Simulation summary

| Formula | Symmetry | Theory | Volume [Å³/atom] | expt. |
|---|---|---|---|---|
| Na3Ag3CuCl8 | C2/m, No. 12 | r²SCAN | 23 | - |
| La3As2Te | Immm, No. 71 | r²SCAN+rVV10 | 31 | - |
| Sc8Ru2Ag | Imm2 | r²SCAN | 21 | - |
| Sc5VRu6 | Cmmm, No. 65 | r²SCAN | 16 | - |
| C4H6ClCuN10 | P2/c, No. 13 | r²SCAN+rVV10 | 11 | volume 11.74 Å³/atom (292 K, diffraction) |
| RbAg3SeS | C2/m, No. 12 | r²SCAN | 24 | - |
| CsBaF3 | C2/c | r²SCAN | 25 | - |
| PdAuZn | Cm, No. 8 | r²SCAN | 15 | - |
| MnNp2I8 | C2/m, No. 12 | r²SCAN+U+rVV10 | 38 | - |
| ordered Ba0.75Sr0.25Te | Cmmm, No. 65 | r²SCAN+rVV10 | 42 | - |
| RbCoIrS3 | P21/m, No. 11 | r²SCAN | 21 | - |
| LaMnNi4H7 | F-43m, No. 216 | r²SCAN | 8 | - |
| CaWO4 | I41/amd | r²SCAN | 15 | CaWO4 (I41/a): volume 13.03 Å³/atom (diffraction) |
| MoMnCo2 | Fm-3m, No. 225 | r²SCAN | 13 | - |
| Sr3IBr5 | Cmmm | r²SCAN+rVV10 | 40 | - |
| Y2Mn2C3 | C2/m, No. 12 | r²SCAN | 13 | - |